formula  space group  method  remark  atomic volume [A^3/atom]  lab value
monoclinic calcium vanadium oxide CaV₃O₈  C2/m  PBEsol  -  13.2  -
tetragonal Ca1 N1 O2 Ta1  I4/mcm  MACE-MPA-0+D3(BJ) (machine-learned potential)  -  12.3  -
orthorhombic K-Au-Sn compound KAu₃Sn₃  Pmmn  PBEsol  -  23.8  volume = 23.64 Å³/atom (293 K, diffraction)
monoclinic strontium calcium chromium oxide SrCaCr₂O₈  C2/m  CHGNet 0.3.0 (machine-learned potential)  -  15.6  -
cubic Fe-Co compound Fe₇Co  Fm3̄m  MACE-MPA-0 (machine-learned potential)  -  11.8  -
monoclinic gold tin antimonide AuSn₃Sb  P2₁/c  r2SCAN  -  28.0  -
hexagonal aluminum gallium boride AlGa₇B₁₆  P6/mmm  PBEsol  -  9.2  -
cubic Ag1 Cu3 Hf4 In4 Mg4  P4̄3m  r2SCAN  -  19.0  -
ScAgAl  P-62c  HISS  -  18.7  -
Pb3Sn2SeTe4  I4/mmm  HSE06  -  32.6  -
monoclinic strontium hafnium bismuth oxide Sr₂HfBiO₆  P2₁/c  r2SCAN  -  14.6  -
orthorhombic cesium sodium silver oxide CsNa₂AgO₂  Fmmm  PBEsol  doubtful: it relaxed to a cell whose proportions differ from the given one's by over 8%  18.8  -
orthorhombic Nb-Ta-Mo compound NbTa₄Mo₄  Imm2  SevenNet-l3i5 (machine-learned potential)  -  17.1  -
monoclinic S2 Sb1 Sn1 Y4  P2/m  r2SCAN  -  25.6  -
rhombohedral Hf-Mn-Fe compound Hf₂MnFe₃  R3̄m  r2SCAN  doubtful  14.6  -
Y2Ni6Al3Tl  C2/m  PBEsol  -  15.2  -
TaNb5W4Mo4  Amm2  PBEsol  -  16.3  -
monoclinic Co-Cu compound Co₅Cu  Pm  PBEsol  doubtful: it relaxed to a cell whose proportions differ from the given one's by over 8%  10.5  -
monoclinic scandium tungsten carbide Sc₂W₂C₃  C2/m  r2SCAN  -  12.9  -
chalcopyrite CdSiAs2  I-42d  SevenNet-l3i5 (machine-learned potential)  -  24.8  -
Pt8CuAg  P4/m  r²SCAN+SOC  -  15.1  -
hexagonal Ca5 Ir3 O6 S6  P6̄2m  r2SCAN  -  17.3  -
Y3RhPd2Sn3  P-62m  PBEsol  -  20.9  -
HfScMn4Al8  P4/mmm  MACE-MPA-0 (machine-learned potential)  -  15.0  -